Computed values

spinel ZnGa2O4 (Fd-3m), no spin
functional: r2SCAN+rVV10
volumetric mass density: 6.23 g/cc
atomization energy per atom: 4.81 eV atom⁻¹
experiment: ZnGa2O4 (Fd-3m): density = 6.1544 g/cm³

Mg3Au2Hg (P4/mmm), (110) surface
functional: r2SCAN
surface energy σ: 0.8 J m⁻²

Mn4FeGa (No. 71)
functional: r2SCAN+rVV10
volumetric mass density: 7.30 g/cc
ΔE vs. competing phases: 40 meV per atom
atomization energy per atom: 3.72 eV atom⁻¹
DOS at EF: 0.54 per eV per atom

CaCd2P2 (No. 164)
functional: HSE06
HSE06 hole complexity factor: 1.4
mh* in the lightest direction (HSE06): 0.52 m_0
largest principal hole effective mass (HSE06): 0.60 m_0
minimum same-k energy spacing between the topmost valence band and the next near the valence band maximum in HSE06: 0.02 eV
assured valence-band Fermi surface complexity factor Nv*K* from HSE06: 1.4
assured m*_DOS,h (HSE06): 0.70 m_0

3R-niobium diselenide, neutral vacancy on the selenium sublattice, Se-rich conditions
functional: r2SCAN+rVV10
defect formation energy: 2.6 eV

ordered VW0.5Mo0.5(211) surface (No. 216)
functional: r2SCAN
surface energy σ: 3.3 J m⁻²

Sr2PdTl3 (No. 8)
functional: r2SCAN
average volume per atom: 29 Å^3/atom

ilmenite-type manganese titanate
functional: r2SCAN+U+rVV10
bulk modulus B: 181 GPa
experiment: bulk modulus = 170 GPa